AlIrTiMg [#216], (110) surface, 13.1 Å film by LDA -> work function 4.25 eV
GaFe4Ti5 [#123], (101) surface, 11.5 Å film by SevenNet-0 (machine-learned potential) -> surface energy σ 2.16 J/m²
GaIn3La12 [#123], hafnium dopant on a lanthanum site (Hf_La) (site 3 of 5), 1 in 24 by r²SCAN+SOC (remark: doubtful: it includes the strain energy of another functional's geometry) -> substitution energy E_sub 0.97 eV
In3N2P [#9], neutral phosphorus interstitial (P_i), 36-atom cell, from the pure elements by PBEsol -> energy of formation 2.46 eV
PtCo3Fe3 [#107] by PBEsol -> electronic density of states near the Fermi level (within about 0.4 eV) 0.917 states/eV per atom, spin polarization near the Fermi level -50.41 %, largest atomic spin magnetic moment 2.761 μB
Au2Ba8P [#12], (001) surface, 14.8 Å film by r2SCAN -> surface energy σ 0.34 J/m²
Zn4Ca4AsP3H4 [#8] by r2SCAN -> volumetric mass density 3.635 g/cm^3, nearest-neighbor distance averaged over all atoms 2.050 angstrom, cell parameter a 20.49 angstrom, cell length b 4.032 angstrom, lattice parameter c 6.982 angstrom, angle between the a and c axes of the conventional cell 109.9 °
U2Ir2Ga [P4/mbm] by PBEsol+SOC -> theoretical electronic band gap 0.00 eV
Al3Ga3PAs5 [#1], neutral gallium antisite on the aluminum site (Ga_Al) (site 2 of 3), 24-atom cell, from the pure elements by r2SCAN -> energy of formation 0.36 eV
HfGe, (001) film, about 10 Å thick, with Pb for the outermost Ge by HSE06 -> theoretical electronic band gap 0.00 eV
CuW4Ta5 [#123] by PBEsol -> electronic density of states near the Fermi level (within about 0.2 eV) 0.799 states/eV per atom
SnAgSc [#186], (10-10) surface, 15.8 Å film by TASK -> work function 4.15 eV
NbW3S6Se2 [P-6m2], neutral W interstitial, 36-atom cell by GFN1-xTB (tight binding) -> electronic density of states near the Fermi level (within about 0.4 eV) 0.331 states/eV per atom
ZnHgMg2Te4 [#156] by PET-MAD-S 1.6 (machine-learned potential) -> lowest Γ-point phonon frequency excluding acoustic modes (imaginary reported as negative) 16.95 cm⁻¹
AlMoNb2C2 [#156], neutral molybdenum antisite on the aluminum site (Mo_Al) (next to 6 Al, 3 Mo and 3 Nb), 48-atom cell, from the pure elements by vdW-DF2 (remark: doubtful: it includes the strain energy of another functional's geometry) -> energy of formation 1.45 eV
ZrSe2Cl2, sheet by HSE06 -> theoretical max. energy gap near EF 2.357 eV, theoretical energy gap between occupied and unoccupied states 2.357 eV
GaPt6Y [#123], neutral gallium antisite on the yttrium site (Ga_Y), 32-atom cell by PBEsol -> electronic density of states near the Fermi level (within about 0.4 eV) 0.579 states/eV per atom
Mo3WP6As2 [#8] by r2SCAN -> cell parameter a 11.36 angstrom, cell length b 3.188 angstrom, lattice parameter c 10.14 angstrom, volumetric mass density 7.299 g/cm^3, nearest-neighbor distance averaged over all atoms 2.308 angstrom, angle between the a and c axes of the conventional cell 90.80 °
beta-gallium(II) selenide [#194] by HLE16 -> theoretical max. energy gap near EF 1.680 eV, theoretical energy gap between occupied and unoccupied states 1.680 eV [experiment: band gap 2.0 eV]
ZnCd4STe4 [#8], bismuth dopant on a tellurium site (Bi_Te) (site 2 of 4), 1 in 12 by r²SCAN+SOC (remark: doubtful: it includes the strain energy of another functional's geometry) -> substitution energy E_sub 1.93 eV
CdPdCa [#62], (001) surface, 8.4 Å film by optB88-vdW (remark: doubtful) -> electronic density of states near the Fermi level (within about 0.2 eV) 0.546 states/eV per atom
B3 beryllium sulphide, germanium dopant on a sulfur site (Ge_S), 1 in 27 by r2SCAN -> substitution energy E_sub 5.95 eV
ZnLiRbO2 [#119], sodium dopant on a lithium site (Na_Li), 1 in 5 by HSE06 -> theoretical max. energy gap near EF 3.724 eV, theoretical energy gap between occupied and unoccupied states 3.724 eV
Ga2InP3 [#6], selenium dopant on a phosphorus site (Se_P) (site 6 of 6), 1 in 12 by HSE06 (remark: doubtful: it includes the strain energy of another functional's geometry) -> substitution energy E_sub 0.78 eV
Al6GaNP6 [#8], cadmium dopant on an aluminum site (Cd_Al) (site 2 of 6), 1 in 18 by LDA (remark: doubtful: it includes the strain energy of another functional's geometry) -> substitution energy E_sub 2.08 eV
SnSrF6 [#225], (001) surface, 13.1 Å film by HISS+SOC -> VBM depth below vacuum 11.53 eV
Po2Bi2S [#166], sheet, 1 layer by rev-vdW-DF2 -> hole conductivity effective mass (directional harmonic mean) 0.359 m₀
Al2Cu3NiHf2 [#156], (11-20) surface, 10.4 Å film by MACE-MPA-0 (machine-learned potential) -> surface energy σ 1.69 J/m²
MoTa2Si2C5 [#156] by PET-MAD-S 1.6 (machine-learned potential) -> elastic stiffness coefficient c44 66.55 GPa, Poisson's ratio from the Hill-averaged bulk and shear moduli 0.316
NbWGe2Si2 [C2/m], (100) surface, 12.2 Å film by PBEsol -> electronic density of states near the Fermi level (within about 0.2 eV) 0.570 states/eV per atom
AlCuW [#151], (0001) surface, 4.2 Å film by HSE06 -> work function 4.58 eV
In6NPSb4 [#25] by HSE06 -> electronic density of states near the Fermi level (within about 0.4 eV) 0.061 states/eV per atom